Ga2BN3 (Imm2, #44) / DD-RSH-CAM / calculated minimum direct energy gap: 4.591 eV
MnRu2As (P4/mmm, #123), ++− spin pattern / r2SCAN (remark: doubtful) / ΔE vs. the calculation with initially parallel spins: 80.28 meV per Mn atom
La6BiSe8 (Fm-3m, #225) / r2SCAN / bulk modulus B: 61 GPa
ordered Ta0.5Nb0.5Al3 (Amm2, #38) / HSE06 (remark: doubtful: it includes the strain energy of another functional's geometry) / total-energy difference E − E(ordered P4/mmm): -0.250 meV/atom
Co4N (Pm-3m), +2% uniaxial strain along [001] / MS-PBEl / calculated E_g: 0.00 eV
La3SnC2 (I4/mmm, #139) / HSE06 (remark: doubtful: it includes the strain energy of another functional's geometry) / enthalpy of formation: -0.17 eV per atom
LiAg2PSe4 (I-4, #82) / HSE06 / calculated minimum direct energy gap: 2.160 eV
MnIrO4 (Pmc21, #26) / MS-B86bl (remark: doubtful: it includes the strain energy of another functional's geometry) / enthalpy of formation: -0.94 eV per atom
BaCaSn2O6 (P4/mmm) / LDA (remark: doubtful) / orientationally averaged effective hole mass (harmonic average): 1.803 m₀
Ti5TaSiC3 (P3m1, #156) / revTPSS / volume per atom: 13.3 Å³ per atom
YAgSe2 (R-3m, #166) / rVV10 / volume per atom: 24.8 Å³ per atom
Mn2FePd9 (P-3m1), on the lattice of Mn2FeNi9 / r2SCAN / net magnetization: 1.11 μB per atom
hexalithium uranate (R-3m, #166), +2% (0001) biaxial strain / r2SCAN+D4 / volume per atom: 11.7 Å³ per atom; vs experimental value: unstrained Li6UO6 (R-3m): volume 11.35 Å³/atom (diffraction)
NaCdF3 (Pm-3m) / MS-B86bl / calculated minimum direct energy gap: 4.780 eV
SC16 gallium arsenide, under uniaxial strain of -4.5% in the [111] direction / N12 / volume per atom: 20.1 Å³ per atom; vs experimental value: unstrained GaAs (F-43m): volume 22.59 Å³/atom (diffraction)
tetragonal lanthanum vanadate, under uniaxial strain of -1% in the [100] direction / PBEsol / volume per atom: 14.9 Å³ per atom; vs experimental value: unstrained LaVO4 (P21/c): volume 13.90 Å³/atom (293 K, diffraction)